crystal  symmetry  case  functional  remark  result  measured
indium gallium selenide In3GaSe4  I-42m, No. 121  -  r²SCAN  -  atomic volume 27.2 Å³/atom  -
monoclinic tungstia  P21/c, No. 14  -  PET-OMat-S (machine-learned potential)  doubtful  atomic volume 14.3 Å³/atom  volume = 13.24 Å³/atom (diffraction)
hcp Ag  P63/mmc  +0.5% uniaxial strain along [0001]  PBE  -  lowest ω_opt(Γ) (< 0 if imaginary) 64.15 cm⁻¹  -
ZrTi5N6  C2/m  +1.5% uniaxial strain along [100]  PBE  -  calculated E_gap 0.00 eV  -